VMoFe2As4 (Pm) was studied in r2SCAN meta-GGA, where its density equals 7.566 g/cm³, its mean distance to the nearest neighbour equals 2.429 Å, its lattice constant a equals 5.797 Å, its lattice constant b equals 3.382 Å, its lattice constant c equals 6.250 Å and its β of the conventional cell equals 90.34 °.

tetragonal CuAu2As (#123) was studied in r2SCAN meta-GGA, where its density equals 13.20 g/cm³, its mean distance to the nearest neighbour equals 2.725 Å, its lattice constant a equals 2.798 Å, its lattice constant c equals 8.558 Å and its mean distance from the As site to its 14 nearest neighbours equals 3.160 Å.

Within rev-vdW-DF2, trigonal MnSe (#164) (remark: not the ground state) is found to have a density of 5.621 g/cm³, a mean distance to the nearest neighbour of 2.374 Å, a lattice constant a of 3.770 Å, a lattice constant c of 6.427 Å and a mean distance from the Mn site to its 4 nearest neighbours of 2.386 Å. Measurements on MnSe (Fm-3m) find a density of 5.45 g/cm³.

orthorhombic AlNi6Mn5 (#71) was studied in GGA-PBEsol, where its density equals 7.702 g/cm³, its mean distance to the nearest neighbour equals 2.475 Å, its lattice constant a equals 4.098 Å, its lattice constant b equals 5.587 Å, its lattice constant c equals 12.31 Å and its mean distance from the Mn site to its 12 nearest neighbours equals 2.601 Å.

Within r2SCAN meta-GGA, BaCaTaNbO6 (F-43m) is found to have a density of 6.841 g/cm³, a mean distance to the nearest neighbour of 2.183 Å, a lattice constant a of 8.100 Å and a mean distance from the Ca site to its 12 nearest neighbours of 2.864 Å.

monoclinic PtFeAs6 (#12) was studied in r2SCAN meta-GGA, where its density equals 7.848 g/cm³, its mean distance to the nearest neighbour equals 2.362 Å, its lattice constant a equals 11.84 Å, its lattice constant b equals 8.388 Å, its lattice constant c equals 8.407 Å and its β of the conventional cell equals 134.8 °.

SnI3Br (Pmn21) was studied in r²SCAN+D3(BJ), where its density equals 4.285 g/cm³, its mean distance to the nearest neighbour equals 2.596 Å, its lattice constant a equals 8.772 Å, its lattice constant b equals 7.188 Å, its lattice constant c equals 7.121 Å and its mean distance from the I site to its first shell of neighbours equals 2.676 Å.

LaTlS2 (R-3m) was studied in GGA-PBEsol, where its density equals 6.032 g/cm³, its mean distance to the nearest neighbour equals 2.959 Å, its lattice constant a equals 4.223 Å, its lattice constant c equals 21.78 Å and its mean distance from the La site to its 6 nearest neighbours equals 2.869 Å.

Within r²SCAN+rVV10, rhombohedral MnBr3 (#148) (spins antiparallel between neighbouring (0001) planes) is found to have a density of 4.449 g/cm³ and a mean distance to the nearest neighbour of 2.542 Å.

Within GGA-PBEsol, tetragonal InCoZrMg (#93) is found to have a density of 6.840 g/cm³, a mean distance to the nearest neighbour of 2.750 Å, a lattice constant a of 6.586 Å and a lattice constant c of 6.477 Å.

rhombohedral AlIn2Sc2N5 (#160) was studied in r2SCAN meta-GGA, where its density equals 6.117 g/cm³, its mean distance to the nearest neighbour equals 2.224 Å, its lattice constant a equals 3.175 Å, its lattice constant c equals 38.86 Å and its mean distance from the Al site to its 6 nearest neighbours equals 2.142 Å.

LiLaO2 (P4/nmm) was studied in GGA-PBEsol, where its density equals 5.196 g/cm³, its mean distance to the nearest neighbour equals 2.157 Å, its lattice constant a equals 3.515 Å, its lattice constant c equals 9.203 Å and its mean distance from the La site to its first shell of neighbours equals 2.126 Å.

Within GGA-PBEsol, trigonal Zn2CdS3 (#156) is found to have a density of 4.467 g/cm³, a mean distance to the nearest neighbour of 2.361 Å, a lattice constant a of 3.886 Å, a lattice constant c of 19.29 Å and a mean distance from the S site to its 4 nearest neighbours of 2.394 Å.

Within HSE06 hybrid DFT, cubic BiRbCs2F6 (#225) is found to have a density of 4.620 g/cm³, a mean distance to the nearest neighbour of 2.549 Å, a lattice constant a of 9.897 Å and a mean distance from the Bi site to its 6 nearest neighbours of 2.255 Å. When it is measured, a = 9.72 Å (diffraction).

Ag5Mg3 (C2/m) was studied in r2SCAN meta-GGA, where its density equals 7.147 g/cm³, its mean distance to the nearest neighbour equals 2.866 Å, its lattice constant a equals 9.280 Å, its lattice constant b equals 4.000 Å, its lattice constant c equals 8.553 Å and its β of the conventional cell equals 116.3 °.

monoclinic Pb5Ge3O8 (#8) was studied in HSE06 hybrid DFT, where its density equals 7.735 g/cm³, its mean distance to the nearest neighbour equals 2.081 Å, its lattice constant a equals 10.84 Å, its lattice constant b equals 9.126 Å, its lattice constant c equals 7.917 Å and its β of the conventional cell equals 130.8 °.